First-principles data

Compound & Symmetry & System & Method & Remark & Result & lab value \\
\hline
TaV$_{3}$O$_{10}$ & No. 115 & - & CAM-B3LYP & - & calculated widest gap in the density of states around E$_{F}$ 5.776 eV; calculated ε(lowest unoccupied) − ε(highest occupied) 5.776 eV & - \\
HgCN$_{2}$ & No. 14 & Bi-for-Hg substitution (BiHg), 1 in 8 & SCAN+rVV10 & doubtful: the cell isn't fully relaxed & calculated widest gap in the density of states around E$_{F}$ 0.956 eV; calculated ε(lowest unoccupied) − ε(highest occupied) 0.000 eV & - \\
SrAl$_{2}$As$_{2}$ & No. 194 & - & B1WC & - & calculated widest gap in the density of states around E$_{F}$ 0.795 eV; calculated ε(lowest unoccupied) − ε(highest occupied) 0.795 eV & - \\
BaSrMg2Bi4 & I4mm & Sb substituting for Bi (site 2 of 3), 1 in 20 & HSE06 & doubtful: the k-points may have missed a band edge, or a crossing of bands & calculated widest gap in the density of states around E$_{F}$ 0.217 eV; calculated ε(lowest unoccupied) − ε(highest occupied) 0.217 eV & - \\
Ag$_{2}$SbBS$_{4}$ & No. 31 & neutral B vacancy (VB), 32-atom cell & PBEsol & doubtful & calculated widest gap in the density of states around E$_{F}$ 0.918 eV & - \\
Pb$_{6}$SSe$_{2}$Te$_{3}$ & No. 156 & neutral Pb vacancy (VPb) (site 4 of 6), 36-atom cell & HSE06 & - & calculated widest gap in the density of states around E$_{F}$ 0.830 eV; calculated ε(lowest unoccupied) − ε(highest occupied) 0.000 eV & - \\
skutterudite IrP$_{3}$ & - & Sn-for-P substitution (SnP), 1 in 24 & TASK & - & calculated widest gap in the density of states around E$_{F}$ 0.294 eV; calculated ε(lowest unoccupied) − ε(highest occupied) 0.000 eV & - \\
InGa$_{2}$BP$_{4}$ & No. 160 & Sn-for-Ga substitution (SnGa) (site 2 of 2), 1 in 8 & HSE06 & doubtful & calculated widest gap in the density of states around E$_{F}$ 0.941 eV & - \\
TlSbP$_{2}$S$_{6}$ & No. 4 & Cd-for-Tl substitution (CdTl), 1 in 4 & HSE06 & - & calculated widest gap in the density of states around E$_{F}$ 1.476 eV; calculated ε(lowest unoccupied) − ε(highest occupied) 1.476 eV; net magnetic moment of the simulation cell (spin only) 1 Bohr magnetons; max. atomic spin moment m$_{s}$ 0.338 Bohr magnetons & undoped TlSbP2S6 (P21): band gap = 2.34 eV (powder, diffuse reflectance) \\
ZnSnO$_{3}$ & No. 30 & neutral O vacancy (VO) (site 2 of 4), 40-atom cell & GW (G₀W₀@PBEsol) & - & calculated widest gap in the density of states around E$_{F}$ 2.435 eV; calculated ε(lowest unoccupied) − ε(highest occupied) 2.435 eV & ZnSnO3 (phase not stated): band gap = 3.5 eV (1e+20 carriers per cm³) \\
Al$_{3}$PAs$_{2}$ & No. 119 & Zn-for-Al substitution (ZnAl) (next to 2 As and 2 P), 1 in 15 & mBEEF & - & calculated widest gap in the density of states around E$_{F}$ 1.882 eV; calculated ε(lowest unoccupied) − ε(highest occupied) 0.000 eV & - \\
PbZrO3 & Imma & - & HSE06 & - & calculated widest gap in the density of states around E$_{F}$ 3.151 eV; calculated ε(lowest unoccupied) − ε(highest occupied) 3.151 eV & - \\
FeSi-type RuSi & - & Li-for-Ru substitution (LiRu), 1 in 16 & HSE06 & - & calculated widest gap in the density of states around E$_{F}$ 0.588 eV; calculated ε(lowest unoccupied) − ε(highest occupied) 0.000 eV & undoped RuSi (P213): band gap = 0.26 eV (electrical transport) \\
KAlS2 & C2 & Pb substituting for Al (site 2 of 2), 1 in 8 & DD-RSH-CAM & - & calculated widest gap in the density of states around E$_{F}$ 2.743 eV; calculated ε(lowest unoccupied) − ε(highest occupied) 2.685 eV; net magnetic moment of the simulation cell (spin only) 1 Bohr magnetons; max. atomic spin moment m$_{s}$ 0.244 Bohr magnetons & - \\
Ag$_{2}$CdSnS$_{4}$ & No. 6 & neutral Ag interstitial ($\mathrm{Ag_{i}}$), 32-atom cell & HSE06 & - & calculated widest gap in the density of states around E$_{F}$ 0.234 eV; calculated ε(lowest unoccupied) − ε(highest occupied) 0.000 eV & - \\
BeO & Pm-3n & neutral O interstitial, 48-atom cell & HSE12 & - & calculated widest gap in the density of states around E$_{F}$ 7.606 eV; calculated ε(lowest unoccupied) − ε(highest occupied) 7.606 eV & undoped BeO (P63mc): band gap = 10.6 eV \\